Crystal	Space group	Case	Theory	Remark	Result	experiment
NbW2Mo	Immm	-	HSE06	-	DOS within ~0.4 eV of EF 0.364 states/eV per atom	-
potassium sodium vanadium oxide (KNa2VO4)	I-42m	-	HSE06	-	formation energy -2.23 eV/atom	-
(100)-oriented intermetallic PdAu2Zn6 surface	C2/m	4.2 Å thin film	HSE06	-	DOS within ~0.2 eV of EF 0.326 states/eV per atom	-
YSc3Al3N7	Cm	neutral Al vacancy (site 3 of 3), 42-atom cell	r2SCAN	-	average outward movement of the atoms coordinating the defect site 0.200 angstrom; largest host-atom relaxation distance 0.431 angstrom	-
scandium gallium oxide (Sc6Ga2O)	Fm-3m	-	vdW-DF3-opt2	-	DOS within ~0.4 eV of EF 1.003 states/eV per atom	-
intermetallic Sc3Zr	P-6m2	-	PBEsol	-	formation energy 0.00 eV/atom	-
cobalt nickel zinc silicide (Co3Ni2ZnSi9)	C2/m	closely spaced impurity pair	r²SCAN+rVV10	-	DOS within ~0.4 eV of EF 0.308 states/eV per atom	-
KAuCl2	P63/mmc	-	PBEsol	-	Hill-averaged shear modulus GH 1.70 GPa; Young's modulus E in the Hill approximation 4.84 GPa; single-crystal elastic constant C11 12.05 GPa; single-crystal elastic constant C12 8.05 GPa; single-crystal elastic constant C13 11.17 GPa	-
ScAl2Si	I-4m2	(100) surface, 5.8 Å film	PBEsol	-	surface formation energy 1.42 J/m²	-
(010)-oriented lead(II) sulfide surface	P21/m	8.0 Å thin film	r2SCAN	-	ionization potential (IP) 5.23 eV	PbS (Fm-3m): ionisation energy 5 eV (photoemission threshold)
Mg4HgSeTe4	Imm2	-	HSE06	-	ρ 4.513 g/cc; ⟨dNN⟩ 2.719 angstrom; lattice constant a 4.533 angstrom; b-axis length 22.64 angstrom; c-axis lattice parameter 6.363 angstrom; average distance from Mg to its 4 nearest neighbors 2.766 angstrom	-
anti-B-sesquioxide-type magnesium nitride	-	-	r²SCAN+D3(BJ)	-	theoretical max. energy gap near EF 2.143 eV; theoretical occupied-unoccupied gap 2.143 eV	Mg3N2 (Ia-3): band gap 2.8 eV
intermetallic CsRbAu2	Fm-3m	Ba_{Cs} defect, 1 out of 8	r2SCAN	-	theoretical max. energy gap near EF 0.762 eV; theoretical occupied-unoccupied gap 0.000 eV	-
Pt4S3Se5	-	sheet	rev-vdW-DF2	doubtful	EA 4.33 eV	-
calcium tungstate	I41/a	Mg_{W} defect, 1 out of 8	PBEsol	-	theoretical occupied-unoccupied gap 0.609 eV	-
(110)-oriented intermetallic Rh2NiAl surface	Fm-3m	4.2 Å thin film	PBEsol	-	work function 4.93 eV	-
cobalt hafnium silicide (Co2HfSi2)	I4/mmm	Ir_{Hf} defect, Ir doping level: 20%	MVS	-	DOS within ~0.4 eV of EF 0.576 states/eV per atom	-
Ta3Au2	I4/mmm	(001) surface, 7.6 Å film	WC	doubtful: it includes the strain energy of another functional's geometry	surface formation energy 2.09 J/m²	-
potassium scandium ruthenium oxide (KScRu2O6)	Imm2	(100) face, 5.6 Å thin film	PBEsol	doubtful	ionization potential (IP) 3.73 eV	-
intermetallic TaMo3	P4/mmm	vanadium at the Mo position (site 1 of 4), 1 out of 24	HSE06	-	substitutional energy 0.37 eV	-
TlCO2H	Pnna	(001) surface, 11.7 Å film	HISS+SOC	-	theoretical minimum vertical band gap 4.535 eV	-
scandium zinc vanadium oxide (ScZnVO4)	Imma	S_{O} defect (next to 2 Sc, 1 V and 1 Zn), 1 out of 16	r²SCAN+D3(BJ)-ATM	doubtful: the cells may differ in a second way, such as a distortion that only some of them made, so their differences needn't come from the stated change	DOS within ~0.4 eV of EF 0.105 states/eV per atom	-
silver tetracyanoborate	P-43m	Pt_{Ag} defect, 1 out of 4	HSE06	doubtful: it includes the strain energy of another functional's geometry	substitutional energy 1.64 eV	-
Mo3WSe4S4	Cm	-	HSE06+D3(BJ)	-	theoretical energy band gap 1.41 eV	-